{"compound": "Co3Cu", "space_group": "Immm", "method": "EAM (force field)", "volume [Å³/atom]": 11.3}
{"compound": "orthorhombic SrInAlTeSe₃", "space_group": "Aem2", "method": "DFT-PBEsol", "volume [Å³/atom]": 29.3}
{"compound": "rock salt zinc(II) oxide", "system": "-0.5% uniaxial strain parallel to [111]", "method": "r2SCAN+D4", "volume [Å³/atom]": 9.6, "lab value": "unstrained ZnO (P63mc): volume = 11.90 Å³/atom (293 K, diffraction)"}
{"compound": "monoclinic In₅GaAs₂Sb₄", "space_group": "C2", "system": "+4.5% (001) biaxial strain", "method": "DFT-PBEsol", "volume [Å³/atom]": 32.8}
{"compound": "tetragonal ZrNbRe₂", "space_group": "P4/mmm", "method": "DFT-r2SCAN", "volume [Å³/atom]": 17.0}
{"compound": "tetragonal W₈Hg", "space_group": "I4/mmm", "method": "CHGNet 0.3.0 (machine-learned potential)", "volume [Å³/atom]": 16.5}
{"compound": "rhombohedral CsMgH₃", "space_group": "R3̄m", "method": "PET-OMAD-S+D3(BJ) (machine-learned potential)", "volume [Å³/atom]": 15.1}
{"compound": "tetragonal PdNiGe", "space_group": "P4/nmm", "system": "+1.5% uniaxial strain parallel to [110]", "method": "PET-OMat-S (machine-learned potential)", "volume [Å³/atom]": 13.9}
{"compound": "1T-vanadium(IV) selenide", "space_group": "P3̄m1", "system": "+1% uniaxial strain parallel to [0001]", "method": "r2SCAN+D3(BJ)", "volume [Å³/atom]": 20.5}
{"compound": "orthorhombic Sc₄Nb₃Se", "space_group": "Cmmm", "method": "DFT-r2SCAN", "volume [Å³/atom]": 21.1}
{"compound": "rhombohedral In₄BSb₅", "space_group": "R3m", "method": "DFT-HSE06", "volume [Å³/atom]": 31.7}
{"compound": "tetragonal La₂NiP₂", "space_group": "I4/mmm", "system": "+3% (100) biaxial strain", "method": "HSE12s", "volume [Å³/atom]": 26.1}